At the DFT-LDA level, cubic rocksalt (B1) GaN with 4.17% gadolinium substitution on the cation sublattice (fully relaxed, single Ga46Gd2N48 SQS) (remark: not checked against measurements) shows an a lattice parameter of 4.224 Å.
According to DFT-LDA, rutile TiO2 codoped with 1 Mg_Ti and 2 Sb_Ti per 8 f.u. (most stable configuration found, fully relaxed cell, orthorhombic Imm2, parent rutile axes with a ≤ b) (remark: not checked against measurements) has a unit cell parameter a of 4.587 Å, a lattice parameter b of 4.587 Å, a unit-cell edge length c of 2.996 Å, a volume per f.u. of 31.52 Å³ and a maximum absolute deviation of the lattice angles α, β, γ from 90° of 0.4 degrees.
According to r2SCAN meta-GGA, ruthenium aluminide (RuAl) (space group Pm-3m) (under a sustained equitriaxial tensile stress of 2 GPa) has a unit-cell parameter a of 2.990 Å. When RuAl (Pm-3m) at ambient pressure is measured, a = 2.992 Å (diffraction).
According to r2SCAN meta-GGA, LaIrIn2 (space group Cmcm) (axes a < c < b) has a unit-cell parameter a of 4.455 Å, a lattice parameter b of 10.294 Å and a cell parameter along the c axis of 8.159 Å.
At the DFT (PBEsol) level, Gd-doped layered hexagonal GaN (8.33% of cation sites, layers held flat) (fully relaxed, single Ga44Gd4N48 SQS) (remark: not checked against measurements) shows an a lattice parameter of 3.374 Å and a cell parameter c of 4.727 Å.
At the DFT (PBEsol) level, CsCl-type LiTl shows a unit-cell parameter a of 3.416 Å. When it is measured, a = 3.424 Å (CsCl type).
According to HSE06 hybrid DFT, wurtzite AlN doped with B (25% of all cation sites), with the dopants restricted to alternating c-planes (Al36B12N48 cell at its equilibrium lattice parameters) (remark: not checked against measurements) has an a lattice parameter of 3.007 Å and a cell parameter c of 4.754 Å.
At the r2SCAN+rVV10 level, rock-salt MgO with 1 Ca for Mg in 16 formula units (stress-free, space group Im-3m, pseudocubic axes a ≤ b ≤ c) (remark: not checked against measurements) shows a unit cell parameter a of 4.233 Å, a lattice parameter b of 4.233 Å, a unit-cell edge length c of 4.233 Å and a volume per f.u. of 18.96 Å³.
At the r2SCAN meta-GGA level, Gd/F co-substituted polar orthorhombic ZrO2, Gd at 12.5% of the cation sublattice and F at 6.25% of the anion sublattice (fully relaxed, single Zr28Gd4O60F4 SQS) (remark: not checked against measurements) shows an a lattice parameter of 5.323 Å, a lattice constant b of 5.123 Å and a cell parameter c of 5.165 Å.
At the r2SCAN meta-GGA level, wurtzite AlN containing 8.33 at.% lutetium relative to total cations ((0001)-oriented film at +3% biaxial strain, single Al44Lu4N48 special quasirandom structure) (remark: not checked against measurements) shows an a lattice parameter of 3.255 Å and a cell parameter c of 4.906 Å.
According to r2SCAN meta-GGA, polar o-HfO2 with 6.25% of the cations replaced by Sc and 1.56% of the O sites left vacant as compensation ((001)-oriented film at +3% biaxial strain, single Hf30Sc2O63 special quasirandom structure) (remark: not checked against measurements) has an a lattice parameter of 5.397 Å, a lattice constant b of 5.181 Å and a cell parameter c of 4.998 Å.
According to DFT-LDA, perovskite CaTiO3 with 1 Mg for Ca in 8 formula units (stress-free, space group Pm, pseudocubic axes a ≤ b ≤ c) (remark: not checked against measurements) has a unit cell parameter a of 3.751 Å, a lattice parameter b of 3.751 Å, a unit-cell edge length c of 3.756 Å, a volume per f.u. of 52.85 Å³, a mean angle subtended at a shared anion by adjacent octahedral cations of 150.9 degrees and a maximum absolute deviation of the lattice angles α, β, γ from 90° of 1.3 degrees.